With PBE, we obtain for Ti2CN (P-3m1, No. 164) (+0.75% [0001] uniaxial strain) a volume of 10 Å³ per atom.

With SCAN, we obtain for PbZnH4 (P4/mmm) (remark: doubtful: it includes the strain energy of another functional's geometry) an energy of formation of 0.6 eV per atom.

With HSE06, we obtain for La2ScAlO6 (C2/m, No. 12) ((100) plane strained biaxially by -1.5%) a calculated band gap of 5.7 eV.

With MACE-MPA-0 (machine-learned potential), we obtain for WMoN2 (Pmm2, No. 25) a bulk modulus of 439 GPa.

Calculations on moissanite-6H (SiC) (+1.5% [0001] uniaxial strain) with r2SCAN+D3(BJ) yield a calculated band gap of 2.3 eV. As measured, unstrained SiC (6H, P63mc) has a band gap of 3.0 eV (300 K).

Calculations on Zn3S2Te (I-4m2, No. 119) with WC yield a shear modulus (Hill average) of 25.07 GPa, a Young's modulus (Hill average) of 66.68 GPa, an elastic constant C11 of 109.2 GPa, an elastic constant C12 of 34.65 GPa and an elastic constant C13 of 54.21 GPa.

With LDA, we obtain for Li2InPb (Fm-3m, No. 225) a bulk modulus of 42 GPa.

Calculations on WZ InAs with PET-OMat-S+D3(BJ) (machine-learned potential) yield a volume of 29 Å³ per atom. In experiments on InAs (F-43m), the volume is 27.79 Å³/atom (diffraction).

Calculations on RhCuAl4 (I422, No. 97) (+2% [001] uniaxial strain) with PBEsol (remark: doubtful: the k-mesh, or the interpolation on it, may be too coarse) yield a density of states within about 0.2 eV of the Fermi level of 0.385 states/eV per atom.

With GFN1-xTB (tight binding), we obtain for SnSi5C6 (P3m1, No. 156) ((0001) plane strained biaxially by -2.4%) a mean electron mass of 0.88 electron masses.

With PBE, we obtain for GaAl3As3Sb (Imm2, No. 44) (remark: doubtful: it includes the strain energy of another functional's geometry) an energy relative to the R3m order of 2.419 meV/atom.

With r2SCAN+rVV10, we obtain for ZrS3 (P2_1/m, No. 11) (lattice fixed to that of ZrSe3) a calculated band gap of 1.6 eV. Experiment gives unstrained ZrS3 (ZrSe3 type, P21/m) an optical gap of 2.2 eV (optical absorption).

With revPBE, we obtain for Sr2CaTi2O7 (I4mm) (+0.75% biaxial strain in the (100) plane) a hole mass (harmonic mean over directions) of 1.394 m_e.

Calculations on BiSbSeTe2 (C2/m, No. 12) with HSE06@PBE yield a calculated band gap of 0.4 eV.

With PET-MAD-S 1.6+D3(BJ) (machine-learned potential), we obtain for sellaite (MgF2) ((001) plane strained biaxially by -1%) an energy relative to the unstrained cell of 1.376 meV/atom and a mean in-plane stress, positive in tension of -2.098 GPa.

Calculations on CaMg2PBi (P3m1, No. 156) with PBEsol (remark: doubtful) yield a mean electron mass of 0.36 electron masses.